When zinc blende indium phosphide is calculated with DFT-HSE06, the calculated direct band gap is 1.490 eV. Experiment gives it a band gap of 1.35 eV (cubic (-43m)).
We ran PBE+D3(BJ) on zinc blende boron phosphide in F4̄3m (uniaxial strain ε = -0.75% along [111]) and found that its calculated direct band gap is 3.347 eV. When BP (F-43m) is measured, the smallest direct gap is 4.25 eV (film, photo- and electroreflectance).
When Ge3Si in P3m1 (-3% biaxial strain in the (0001) plane) is calculated with PBEsol0, the calculated direct band gap is 1.601 eV.
When c-boron nitride (+2% equibiaxial strain in (111), other strain components zero) is calculated with GW (G₀W₀@PBEsol), the calculated direct band gap is 10.62 eV. Experiment gives BN (hexagonal (h-BN), P63/mmc) a smallest direct gap of 6.4 eV (film, 300 K, photocurrent spectroscopy).
We ran DFT-HSE06 on ordered Sc₀.₅Al₀.₅N in P3m1 (-1.5% biaxial strain parallel to (0001)) and found that its calculated direct band gap is 4.459 eV.
We ran DFT-HSE06 on epsilon-iron monosilicide in P2₁3 (remark: doubtful: the step to a band edge, which was taken from another method's bands, may not hold here) and found that its calculated direct band gap is 1.419 eV. Experimentally, FeSi (P213) has a smallest direct gap of 0.07 eV (cubic FeSi (B20), single crystal, 7 K, spectroscopic ellipsometry).
When ordered Ge₀.₅Si₀.₅C in P4̄m2 (-2% biaxial strain parallel to (100)) is calculated with HSE06@PBE, the calculated direct band gap is 2.422 eV.
When Na2O in Fm-3m is calculated with WC, the calculated direct band gap is 1.971 eV.
We ran HSE06@PBE on Cs2ZrCl6 in Fm-3m and found that its calculated direct band gap is 5.374 eV. In the lab, Cs2ZrCl6 (Fm-3m) shows an optical gap of 4.77 eV (nanostructure, UV-visible absorption onset).
When rock salt barium sulfide (-2.4% biaxial strain parallel to (110)) is calculated with WC, the calculated direct band gap is 1.994 eV. In experiments on unstrained BaS (NaCl type, Fm-3m), the smallest direct gap is 3.94 eV (single crystal, 2 K, direct gap at X point).
We ran HSE06@PBE on 2H-silicon carbide in P6₃mc (+1% equibiaxial strain in (101̄0), other strain components zero) and found that its calculated direct band gap is 5.025 eV. As measured, unstrained SiC (cubic, F-43m) has a smallest direct gap of 6.0 eV (300 K).
We ran WC on antifluorite sodium telluride (-1.6% biaxial strain parallel to (001)) and found that its calculated direct band gap is 2.120 eV.